Simulation summary

crystal  symmetry  system  expt.  theory  remark  result
Co3Pt2Ni3  P-4m2  -  -  rSCAN  -  magnetic moment 1.14 μB/atom
MoGeSi  Cmcm  +2% biaxial strain in the (010) plane  -  GGA-PBE  -  lattice parameter a 4.733 Å; unit-cell parameter b 8.012 Å; unit-cell parameter c 4.728 Å; ρ 7.287 g/cm^3; mean nearest-neighbor separation 2.634 Å; minimum first-shell distance around Mo 2.665 Å
Ba2TiRuO6  P4/mmm  +1.5% biaxial strain in the (100) plane  -  rSCAN  doubtful  magnetic moment 0.20 μB/atom
LaBiAl2O6  I-42m  +1.5% uniaxial strain along [100]  -  DFT-LDA  -  me* 0.28 mₑ
NbMoS3Se  P3m1  at 3 GPa  -  PBE+D3(BJ)  -  lattice parameter a 3.225 Å; unit-cell parameter c 11.72 Å; ρ 5.725 g/cm^3; mean nearest-neighbor separation 2.440 Å; minimum first-shell distance around Mo 2.396 Å; maximum first-shell bond length around molybdenum 2.521 Å
CaTiO3  Pnma  -  volume = 11.18 Å³/atom (diffraction)  MACE-MPA-0 (machine-learned potential)  -  volume per atom 11.5 Å³ per atom
zinc-blende ZnSe  F-43m  +1.2% uniaxial strain along [110]  unstrained ZnSe (stilleite, cubic, F-43m): density = 5.263 g/cm³ (298 K, X-ray cell volume)  GGA-PBEsol  -  ρ 5.324 g/cm^3; mean nearest-neighbor separation 2.442 Å; minimum first-shell distance around Se 2.442 Å; maximum first-shell bond length around selenium 2.449 Å; average strain perpendicular to the loading direction -0.357 %
Ga5N4As  R3m  -  -  PET-OMat-S (machine-learned potential)  -  ΔEf -0.28 eV atom⁻¹